First-principles data

Q: What does DFT-PBEsol give for tantalum replacing titanium (Ta_Ti) in HfTiGe2Si2 in #22 (substituted fraction x = 1/6)?
A: The electronic density of states near the Fermi level (within about 0.4 eV) is 0.324 states/eV per atom.

Measurements on ZnS (4-layer polytype, P63mc) find a volume of 19.81 Å³/atom (diffraction).
Q: What does DFT (LDA) give for 9R-ZnS?
A: The cell volume per atom is 18.6 Å^3/atom.

Q: What does PBE+D3(BJ) give for Te substituting for Se (next to 3 Nb) in NbMoSe4 in P-6m2 (1 in 16)?
A: The unit cell dimension a is 3.355 Å, the lattice constant c is 12.76 Å, the average bond length at the dopant site (3 nearest neighbors) is 2.769 Å and the atomic volume change ΔΩ/Ω0 is 1.552 %.

Task: estimate the DFT-PBE result for L12 Pd3Au in #221.
Answer: cell volume per atom 15.9 Å^3/atom

Task: estimate the DFT-PBE result for the (11-20) surface of TiTaSi2 in R-3m (3.6 Å film).
Answer: specific surface energy 1.75 J/m²

Task: estimate the revTPSS result for inverse Heusler Mn2RuSi in F-43m (remark: doubtful: the average over energy may be far from the value at the Fermi level itself, and can even change the other way).
Answer: DOS spin polarization near EF 81.72 %

When Te (P3121) is measured, the work function is 4.73 eV (thermal work function).
Task: estimate the LAK result for trigonal Te (10-11) (film thickness 8.4 Å).
Answer: WF 4.58 eV

Q: What does DFT (LDA) give for a two-dimensional crystal of In2TeSe in #160 (1-layer-thick film)?
A: The calculated E_gap is 1.02 eV.

Task: estimate the DFT-PBEsol result for NaScZn4N4 (100) in #10 (film thickness 5.8 Å).
Answer: E_vac − E_VBM 3.77 eV

Q: What does RPBE give for a sheet of WTeS in C2/m (1 layer)?
A: The E_vac − E_VBM is 4.56 eV.

Task: estimate the DFT-r2SCAN result for a two-dimensional crystal of CdI2-type TiTe2 (5 monolayers).
Answer: electronic density of states near the Fermi level (within about 0.2 eV) 0.412 states/eV per atom

Task: estimate the revTPSS result for Si3As3N in P63/m (remark: doubtful: it includes the strain energy of another functional's geometry).
Answer: enthalpy of formation -0.03 eV atom⁻¹